Within GGA-PBE, a C49-TiSi₂(100) slab (slab thickness = 5.3 Å) is found to have a surface energy γ of 2.05 J m⁻².
Within optB88-vdW, a neutral Hf vacancy defect (site 1 of 4) in HfSSe [#156] (36-atom supercell, referenced to the pure elements) (remark: doubtful: it includes the strain energy of another functional's geometry) is found to have a formation energy E_f of 7.69 eV.
Within GGA-PBE, WAu [Pm-3m] is found to have a cell volume per atom of 16.9 A^3/atom.
Within LDA, ZrNi₅ [#216] is found to have an a-axis lattice constant of 6.539 Å. Experiment gives ZrNi5 (F-43m) a = 6.71 Å (powder X-ray diffraction).
Within RPBE+D3, a film with its surfaces parallel to the (001) planes of InI (approximately 12 Å thick, with K on the outermost In sites) is found to have a VBM depth below vacuum of 4.04 eV.
Within WC, rock-salt NbC [Fm-3m] (remark: doubtful) is found to have an average DOS within approximately ±0.4 eV of the Fermi level of 0.368 states/eV per atom.
Within r2SCAN+rVV10, a TiGeSi(001) slab [#15] (slab thickness = 6.5 Å) is found to have an average DOS within approximately ±0.2 eV of the Fermi level of 0.886 states/eV per atom.
a TiVGe₂Si₂(100) slab [#5] (slab thickness = 8.3 Å) was studied in r²SCAN, where its E_vac − E_F equals 4.31 eV.
Al₃InP₂AsSb [#6] was studied in GGA-PBEsol, where its cell volume per atom equals 24.3 A^3/atom.
hexagonal FeGe was studied in GGA-PBE, where its a-axis lattice constant equals 4.961 Å, its lattice constant c equals 4.044 Å, its mass density equals 7.424 g/cm3, its mean nearest-neighbor separation equals 2.478 Å and its shortest interatomic distance equals 2.478 Å. In the lab, it shows a = 4.995, c = 4.053 Å (hexagonal B35 (CoSn-type) kagome, undistorted 1x1x1, single crystal, 300 K, single-crystal X-ray diffraction).
Zr₃CN₂ [#139] was studied in GGA-PBE (remark: without LO-TO splitting), where its ω_max(Γ) equals 538 cm-1.
a Sr₂CN₂Cl₂(010) slab [#12] (slab thickness = 10.6 Å) was studied in r2SCAN+D4, where its VBM depth below vacuum equals 4.83 eV.